Within PET-OMAD-S (machine-learned potential), w-BN (P63mc) is found to have an atomic volume of 5.9 Å³/atom. Experiment gives BN (F-43m) a volume of 5.91 Å³/atom (diffraction). Within r2SCAN, GaBiS2Te (Imm2, orthorhombic) is found to have a hole effective mass (harmonic mean over directions) of 1.359 m_0. SnO2 (Fd-3m) was studied in PBE, where its atomic volume equals 29.7 Å³/atom. When SnO2 (P42/mnm) is measured, the volume is 11.92 Å³/atom (diffraction). Within LDA, Sn8AuPd (C222, orthorhombic) (remark: doubtful) is found to have an electronic DOS in a window of about ±0.2 eV centered on the Fermi energy of 0.447 states/eV per atom. Within MACE-MPA-0 (machine-learned potential), Cd3SSe2 (I-4m2, tetragonal) is found to have an atomic volume of 28.9 Å³/atom. Within PET-MAD-S 1.6 (machine-learned potential), HfGeTiSiO8 (I-4m2, tetragonal) (at a pressure of 10 GPa) is found to have an atomic volume of 10.3 Å³/atom. Within r2SCAN0, rock-salt tin telluride is found to have a calculated VBM–CBM gap of 0.92 eV. Measurements on SnTe (Fm-3m) find a band gap of 0.3 eV (0 K). ilmenite-type magnesium metastannate (R-3, rhombohedral) was studied in WC, where its atomic volume equals 11.6 Å³/atom.